DFT results

Q: What does PET-OMat-S (machine-learned potential) give for caesium hexafluorohafnate (P3̄m1, No. 164)?
A: The volume is 20.8 Å³ per atom.
Experimentally, Cs2HfF6 (P-3m1) has a volume of 19.65 Å³/atom (diffraction).

Q: What does GW (G₀W₀@PBE) give for perovskite caesium calcium chloride (+1.5% biaxial strain in the (110) plane)?
A: The calculated band gap is 7.74 eV.